Simulation summary

SrYPt2 (space group Amm2) (on the lattice of CaYPt2) was studied in SCAN+rVV10, where its density of states within about 0.2 eV of the Fermi level equals 0.430 states/eV per atom and its mean Fermi velocity equals 5.175 10⁵ m/s.
Within PBEsol, MnNiO2 (space group Cmmm) (on the lattice of MgNiO2) is found to have a mean distance from the Mn site to its 6 nearest neighbours of 2.078 Å.
TaAsO5 (space group P4/n) was studied in HSE12, where its calculated band gap equals 5.86 eV.
the copper indium sulfide CuInS2 (space group R3m) was studied in r²SCAN, where its density equals 4.741 g/cm³, its mean distance to the nearest neighbour equals 2.354 Å, its lattice constant a equals 3.918 Å, its lattice constant c equals 19.16 Å and its shortest distance from Cu to another atom equals 2.300 Å. In experiments on CuInS2 (roquesite, I-42d), the density is 4.78 g/cm³ (calculated from cell, X-ray cell).
the Y-Ni-Cu-Zn compound YNiCuZn (space group R3m) was studied in PET-OMat-S (machine-learned potential) (remark: without LO-TO splitting), where its highest zone-center phonon equals 232 cm-1.
Within LDA, SnSiO4 (space group I-4) (remark: doubtful: it includes the strain energy of another functional's geometry) is found to have a formation energy of -2.27 eV/atom.
HgSc2SeTe3 (space group P1) was studied in LDA, where its volume equals 31.9 Å³/atom.
Mg2SnPbS2Se2 (space group Cm) was studied in PET-OMAD-S+D3(BJ) (machine-learned potential), where its volume equals 21.5 Å³/atom.
the Ta-Mo-Co compound TaMoCo6 (space group P4/mmm) was studied in r²SCAN, where its density equals 11.45 g/cm³, its mean distance to the nearest neighbour equals 2.504 Å, its lattice constant a equals 3.576 Å, its lattice constant c equals 7.153 Å and its mean distance from the Mo site to its 12 nearest neighbours equals 2.507 Å.
Within r²SCAN, the magnesium cadmium oxide MgCd2O3 (space group P-3m1) (+1.5% equibiaxial strain in (0001)) is found to have a lattice constant a of 3.250 Å, a lattice constant c of 7.931 Å, a density of 6.801 g/cm³, a mean distance to the nearest neighbour of 2.264 Å, a shortest distance from Mg to its first shell of neighbours of 2.186 Å and a longest distance from Mg to its first shell of neighbours of 2.186 Å.
Ta4Mn (space group I4/m) was studied in r²SCAN (remark: without LO-TO splitting), where its highest zone-center phonon equals 238 cm-1.
Within r²SCAN, SiC (space group I212121) (-0.5% equibiaxial strain in (001)) is found to have a volume of 10.9 Å³/atom. When unstrained SiC (27-layer polytype, R3m) is measured, the volume is 10.34 Å³/atom (diffraction).